DFT results

Compound, Space group, Case, Theory, Remark, Result, lab value
Nb3Mn8Zn2Al3, I4/mmm, -, r²SCAN, -, V/N 14.8 A^3/atom, -
SrBiO2Br, Cmcm, -, HSEsol, -, V/N 20.4 A^3/atom, volume = 20.88 Å³/atom (diffraction)
β-CoCsO2, -, -, r2SCAN+U, -, maximum on-site magnetic moment 2.70 μB; μ0M 0.00 T; energy advantage of parallel spin alignment over the best alternative arrangement -208 meV per magnetic atom, "ordered moment = 2.628 μB (for Co, 300 K, neutron powder diffraction)"
rhombohedral CLi3N5, #160, -, r²SCAN, -, D_calc 1.61 g/cm³; E_coh 4.47 eV/atom, -
Gd2CdGe2, P4/mbm, element: H, r²SCAN, -, calculated bandgap of the H-filled structure 0.00 eV, -
cubic H6Rb2Si, #225, start: HSE06, derived from G0W0@HSE06, -, G0W0 correction to the HSE06 band gap 1.90 eV, -
CaLa2ZrO6, P21/c, -, HSE06, -, calculated electronic band gap 6.13 eV, -
monoclinic AlCsF4, #15, -, PBE, -, V/N 22.8 A^3/atom, AlCsF4 (P-62m): volume = 16.12 Å³/atom (diffraction)
monoclinic N3Na, #12, -, r²SCAN, -, bulk modulus B0 26 GPa, bulk modulus = 17.56 GPa (equation of state)
tetragonal Fe2O5PbSr, #123, -, r²SCAN, -, D_calc 6.82 g/cm³; energy relative to competing phases 73 meV/atom; E_coh 4.99 eV/atom, -
monoclinic HMnO4P, #8, -, r2SCAN+U, -, V/N 12.2 A^3/atom, -
rhombohedral MgO6S2, #148, -, r²SCAN, -, V/N 13.1 A^3/atom, -
cubic AuRb, #221, -, PBE, -, ΔEf -0.27 eV/atom, -
SrLaTiO4, Fmm2, -, r2SCAN+U, -, net magnetic moment μ 0.00 Bohr magnetons per atom, -
hexagonal Cs2KP, #194, -, r2SCAN+rVV10, -, lowest zone-centre optical mode frequency 38 cm-1; top of the phonon spectrum at Γ with the LO–TO correction applied 194 cm-1, -
monoclinic NaO4V2, #12, -, PBE, -, ΔEf -2.22 eV/atom, -
tetragonal As2MnO4, #82, -, r2SCAN+U, -, ΔEf -1.51 eV/atom, -
tetragonal CFe8, #139, -, r²SCAN, -, calculated electronic band gap 0.00 eV, -
monoclinic Al2KO4Tl, #4, -, r²SCAN, -, ΔEf -2.57 eV/atom, -
rhombohedral C5GdNb4, #166, -, r²SCAN, -, bulk modulus B0 263 GPa, -
USbSe, P4/nmm, -, r2SCAN+rVV10, the magnetic order is undecided, net magnetic moment μ 0.93 Bohr magnetons per atom, "saturation moment per atom = 0.56 μB (5 K, spontaneous moment from easy-axis magnetisation)"
SrIn4, I4/mmm, -, the RPA on formation and cohesion (on PBEsol's orbitals), from fcc In, compound formation energy from RPA total energies -0.30 eV/atom, -
H4P3O2Cl7, P1, -, r2SCAN+D4, -, ΔEf -0.85 eV/atom, -
Cs2I3, P-3m1, -, r2SCAN+rVV10, -, D_calc 3.62 g/cm³; energy relative to competing phases 103 meV/atom; E_coh 2.54 eV/atom, -